We ran optB86b-vdW on 2H-tungsten disulfide (P6<sub>3</sub>/mmc) (ε = +2% along [1-100], all other strain components zero) and found that its calculated smallest direct gap is 1.678 eV. In experiments on WS2 (P63/mmc), the smallest direct gap is 1.97 eV (roughly, as the A exciton's energy, at an unstated temperature, by spectroscopic ellipsometry, on exfoliated multilayer flakes).
We ran r²SCAN+SOC on Ag<sub>2</sub>Cs<sub>3</sub>Cl<sub>2</sub>Br<sub>3</sub> (I4/mmm) (-2% [110] uniaxial strain) and found that its calculated smallest direct gap is 3.075 eV.
When TiLa<sub>2</sub>CaO<sub>6</sub> (R-3) is calculated with evGW0@r²SCAN, the calculated smallest direct gap is 6.011 eV.
We ran HSE12 on SnRbH (P2<sub>1</sub>/m) (lattice parameters set to KSnH values) and found that its calculated smallest direct gap is 1.283 eV.
We ran DSH+SOC on TaGa<sub>2</sub>AsO<sub>8</sub> (Cmmm) (under biaxial strain of -2.4% in the (010) plane) and found that its calculated smallest direct gap is 4.634 eV.
We ran WC on CdMgGe<sub>2</sub>P<sub>4</sub> (I-4) and found that its calculated smallest direct gap is 1.250 eV.
When Cu2ZnSiS3Te (Cm) is calculated with HISS, the calculated smallest direct gap is 2.463 eV and the hole mass (harmonic mean over directions) is 0.688 m_e.
When TlZnCsCl<sub>4</sub> (I4mm) is calculated with DFT (PBEsol), the calculated smallest direct gap is 3.673 eV.
When In2GaAlSb4 (Pm) is calculated with HISS+SOC, the calculated smallest direct gap is 0.481 eV.
When 4H-SiC (P63mc) is calculated with MN12-SX, the calculated smallest direct gap is 4.471 eV. When SiC (cubic, F-43m) is measured, the smallest direct gap is 6.0 eV (300 K).
When BeSe (P4/nmm) (-0.5% uniaxial strain along [100]) is calculated with HISS, the calculated smallest direct gap is 3.914 eV. As measured, unstrained BeSe (zincblende, F-43m) has a smallest direct gap of 5.5 eV (direct gap at zone centre).
We ran GFN1-xTB (tight binding) on boron nitride (P-6m2) (+1.5% [0001] uniaxial strain) and found that its calculated smallest direct gap is 3.984 eV. Measurements on BN (hexagonal (layered), P63/mmc) find a smallest direct gap of 6.42 eV (film, 300 K, photocurrent excitation spectroscopy).
We ran HSE06 hybrid DFT on rock-salt strontium selenide (Fm-3m) (under biaxial strain of -2.4% in the (001) plane) and found that its calculated smallest direct gap is 3.624 eV. In the lab, unstrained SrSe (Fm-3m) shows a smallest direct gap of 4.47 eV (single crystal, optical spectra).
When Ag<sub>2</sub>SiSe<sub>2</sub>Te (Cmc2<sub>1</sub>) is calculated with HSE06 hybrid DFT, the calculated smallest direct gap is 1.633 eV.
When Al<sub>7</sub>As<sub>2</sub>Sb<sub>5</sub> (R3m) (ε = +2% along [11-20], all other strain components zero) is calculated with SCAN, the calculated smallest direct gap is 0.543 eV.
We ran WC on Zn<sub>4</sub>HgSSe<sub>4</sub> (R3m) (under biaxial strain of -0.5% in the (10-10) plane) and found that its calculated smallest direct gap is 0.285 eV.
We ran HSE06 hybrid DFT on CaAl2C2 (P-3m1) (-3.6% biaxial strain in the (0001) plane, other dimensions held) and found that its calculated smallest direct gap is 2.840 eV.
We ran HSE06 hybrid DFT on SrSnPbTe3 (Imm2) (on the lattice of CaSnPbTe3) and found that its calculated smallest direct gap is 1.366 eV.
We ran DFT-LDA on MgHgS<sub>2</sub> (P3m1) and found that its calculated smallest direct gap is 0.764 eV.
When Ge2SnS2Se4 (P3m1) is calculated with HISS, the calculated smallest direct gap is 1.213 eV.
We ran HSE06+D3 on GaBNAs (P-6m2) (under biaxial strain of -3% in the (0001) plane) and found that its calculated smallest direct gap is 0.595 eV, its energy relative to the unstrained cell is 55.32 meV/atom and its mean in-plane stress, positive in tension is -18.98 GPa.
When Al<sub>2</sub>Ga<sub>2</sub>InN<sub>5</sub> (I-4m2) is calculated with HSE12s, the calculated smallest direct gap is 2.808 eV.
When rock-salt lead selenide is calculated with LC-ωPBE, the calculated smallest direct gap is 4.276 eV. In experiments on it, the smallest direct gap is 0.29 eV (rocksalt, 300 K).
We ran B1WC on Ta<sub>2</sub>MgS<sub>6</sub> (C2/m) and found that its calculated smallest direct gap is 2.438 eV.